First-principles data

| Crystal | Space group | Functional | Result | experimental value |
|---|---|---|---|---|
| monoclinic C9H3Cl3N4O5 | P2_1 | r2SCAN+rVV10 | volume per atom 12.7 A^3/atom | volume 13.27 Å³/atom (120 K, diffraction) |
| rhombohedral Al2P2Se6 | R3 | r2SCAN+rVV10 | bulk modulus B0 32 GPa | - |
| orthorhombic ScMnFe intermetallic | Imma | r2SCAN | largest sphere-integrated spin magnetisation 3.19 Bohr magnetons; energy of the lowest competing magnetic order relative to the lowest altermagnetic order -62 meV per magnetic atom | - |
| triclinic CdCaSi2O6 | P-1 | r2SCAN | energy above the ground-state hull 0.0 meV atom⁻¹; atomization energy per atom 5.78 eV/atom; mass per unit volume 3.90 g cm⁻³ | - |
| tetragonal Zr2ZnAl intermetallic | P4/mmm | r2SCAN | bulk modulus B0 109 GPa | - |
| tetragonal ordered RhIn0.8Ga0.2 | P4/mmm | r2SCAN | EFG Vzz (Ga) -0.88 ×10²¹ V/m²; (Vxx − Vyy)/Vzz at the Ga site 0.00; magnitude of the Ga quadrupole coupling constant 3.63 MHz; highest ν_NQR(Ga) 1.82 MHz | - |
| Sr2CuF8 | P-1 | r2SCAN | hole effective mass along a direction 28° from [11−1] 1.4 mₑ; hole effective mass along a direction 3° from [1−1−1] 22 mₑ | - |
| AgCuAsS4 | I-4 | r2SCAN | EFG Vzz (As) 0.41 ×10²¹ V/m²; (Vxx − Vyy)/Vzz at the As site 0.00; magnitude of the As quadrupole coupling constant 3.08 MHz; highest ν_NQR(As) 1.54 MHz; EFG Vzz (S) 18.8 ×10²¹ V/m²; (Vxx − Vyy)/Vzz at the S site 0.33 | - |
| rhombohedral MgZn6Ga8 intermetallic | R-3 | r2SCAN | volume per atom 18.0 A^3/atom | - |
| Rb3KNp2Te6 | C2/m | r2SCAN+rVV10 | net magnetization 0.00 Bohr magnetons per atom | - |
| orthorhombic Mo3Rh4 intermetallic | Immm | r2SCAN | Fermi-level DOS projected onto Mo 4d orbitals (per eV per Mo atom) 0.87; Fermi-level DOS projected onto Rh 4d orbitals (per eV per Rh atom) 0.57 | - |
| Li3Ag2Cl6 | C2/m | r2SCAN | volume per atom 20.1 A^3/atom | - |
| rhombohedral Zr2TaMo3 intermetallic | R-3m | r2SCAN | modulus of rigidity (G) 64.3 GPa; tensile modulus 173 GPa; transverse contraction ratio 0.35; mass per unit volume 9.62 g cm⁻³; bulk modulus (K) 187 GPa; A^U 0.07 | - |
| orthorhombic Sc11Ir4Al9 intermetallic | Cmmm | r2SCAN | real permittivity ε′ at 633 nm -1.1; ε2 at 633 nm 19 | - |
| orthorhombic zirconium rhodium arsenide (Zr2RhAs) | Amm2 | r2SCAN | mean Bader basin volume V_Bader of Zr 14.6 Å^3; mean Bader basin volume V_Bader of Rh 22.7 Å^3; mean Bader basin volume V_Bader of As 22.5 Å^3 | - |
| monoclinic AgInSe2O8 | C2/m | r2SCAN | elastic stiffness constant C11 60.7 GPa; elastic stiffness constant C12 33.9 GPa; elastic stiffness constant C13 24.1 GPa; elastic stiffness constant C22 136 GPa; elastic stiffness constant C23 43.3 GPa; elastic stiffness constant C33 57.5 GPa | - |